[r2SCAN] AlGaNP (R3m, No. 160), -1% biaxial strain in the (0001) plane: volume = 15.3 Å³ per atom
[LDA] wurtzite AlN (P63mc), -2.25% biaxial strain in the (11-20) plane: volume = 10.0 Å³ per atom [lab value: unstrained AlN (P63mc): volume = 10.43 Å³/atom (diffraction)]
[AM05] TiNbMoCu intermetallic (F-43m, No. 216), +1% biaxial strain in the (001) plane: volume = 15.2 Å³ per atom
[r2SCAN] NiCuTe (nickel copper telluride) (F-43m, No. 216), at 5 GPa: volume = 15.8 Å³ per atom
[r2SCAN] W4Ag intermetallic (I4/m, No. 87): volume = 16.2 Å³ per atom
[MACE-MPA-0 (machine-learned potential)] Zr2FeZn3 intermetallic (R-3m, No. 166): volume = 16.1 Å³ per atom
[r2SCAN] Ba2MgSi (barium magnesium silicide) (Amm2, No. 38): volume = 37.6 Å³ per atom
[B1WC] ordered BeSe0.25S0.75 (Amm2, No. 38): volume = 15.4 Å³ per atom